Simulation summary

[PBEsol] monoclinic Mg2Zn2SiGeO8 (Cm, monoclinic): cell parameter a = 10.33 Å, cell parameter along the b axis = 6.014 Å, lattice constant c = 6.893 Å, density = 4.228 g cm⁻³, mean nearest-neighbour distance = 1.776 Å, cell angle beta (conventional cell) = 131.5 degrees
[HSE06] BaAlBO3F2 (P63/m), at 8 GPa: cell parameter a = 4.795 Å, lattice constant c = 8.984 Å, density = 4.847 g cm⁻³, mean nearest-neighbour distance = 1.709 Å, shortest Ba nearest-neighbour distance = 2.801 Å, first-shell Ba bond distance (max.) = 2.807 Å [measured: BaAlBO3F2 (P63/m) at ambient pressure: a = 4.882, c = 9.398 Å (diffraction)]
[HSE06] BaSrAg2Au2Sn2Se8 (P2), -1% biaxial strain in the (001) plane: cell parameter a = 6.944 Å, cell parameter along the b axis = 8.172 Å, lattice constant c = 8.169 Å, density = 6.115 g cm⁻³, mean nearest-neighbour distance = 2.590 Å, shortest Se nearest-neighbour distance = 2.439 Å
[r²SCAN] cubic FeSi2 (Fm-3m, cubic), biaxial ε_∥ = +0.5%, (111) plane: cell parameter a = 5.351 Å, density = 4.856 g cm⁻³, mean nearest-neighbour distance = 2.314 Å, shortest Fe nearest-neighbour distance = 2.314 Å, first-shell Fe bond distance (max.) = 2.318 Å, relative change in the (111) interplanar spacing = -0.595 % [measured: unstrained FeSi2 (Cmce): density 4.74 g/cm³; unstrained FeSi2 (γ, cubic CaF2 type, Fm-3m): a = 5.43 Å (metastable phase)]